GGA-PBEsol run on hafnium zirconium oxide HfZr3O8 (space group P-4m2, #115), ε_biax = +1.5% in the (001) plane finished: volume = 11 Å³/atom
SevenNet-l3i5 (machine-learned potential) run on α-Sr2CrO4 (space group I4/mmm) finished: volume = 13 Å³/atom [experiment: Sr2CrO4 (Pna21): volume 14.80 Å³/atom (diffraction)]
GGA-PBE run on magnesium copper tin telluride MgCu2SnTe4 (space group I-4, #82) finished: volume = 31 Å³/atom
SevenNet-0 (machine-learned potential) run on Ga5P2As2Sb (space group R3m, #160) finished: volume = 24 Å³/atom